DFT results

Task: estimate the DFT (PBEsol) result for MnFe$_{4}$Pd$_{4}$Ni [P4mm, tetragonal].
Answer: theoretical energy band gap 0.0 eV

Q: What does DFT (PBEsol) give for Mn$_{5}$Pt [Cmmm, orthorhombic] (under +3.38% shear between [001] and [100])?
A: The theoretical energy band gap is 0.0 eV.

Q: What does SCAN0 give for ZrS$_{3}$ (zirconium trisulfide) [P2$_{1}$/m, monoclinic] (uniaxial strain ∥ [001]: -1.5%)?
A: The theoretical energy band gap is 2.9 eV.
As measured, unstrained ZrS3 (P21/m) has an optical gap of 2.0 eV (rounded literature value).

Task: estimate the HISS result for YInHf$_{2}$O$_{7}$ [Imma, orthorhombic] (with the lattice vectors of YInIr$_{2}$O$_{7}$).
Answer: theoretical energy band gap 3.9 eV